We ran PET-OMat-S (machine-learned potential) on rock-salt HgSe (Fm-3m) and found that its bulk modulus is 53 GPa. In experiments on HgSe (F-43m), the bulk modulus is 50 GPa.
We ran GGA-PBE on ZrMoN2 (P-3m1) (on the lattice of NbMoN2) and found that its density of states within about 0.2 eV of the Fermi level is 0.288 states/eV per atom.
We ran DFT-LDA on SnSi5 (C2/m) (+3% biaxial strain in the (100) plane, other dimensions held) and found that its mean distance to the nearest neighbour is 2.407 Å, its shortest distance from Si to its first shell of neighbours is 2.323 Å and its longest distance from Si to its first shell of neighbours is 2.611 Å.
When NaSH (sodium hydrogen sulfide) (R3m) is calculated with PBEsol+D3(BJ), the energy relative to the Pbcm structure is 0.940 meV/atom.
We ran GGA-PBE on WTiV2O8 (C2/m) (+1.5% uniaxial strain along [100]) and found that its volume is 11 Å³/atom.
We ran PET-OMAD-S (machine-learned potential) on AlB2-type ZrB2 (P6/mmm) and found that its volume is 10 Å³/atom. Experiment gives it a volume of 10.18 Å³/atom (diffraction).
We ran GGA-PBEsol on CaAu2Si2 (I4/mmm) (at 6 GPa) and found that its volume is 18 Å³/atom. Measurements on CaAu2Si2 (I4/mmm) at ambient pressure find a volume of 18.70 Å³/atom (diffraction).
We ran PBE+U on LiGd5Te8 (I-4) and found that its energy of formation is -1.6 eV/atom.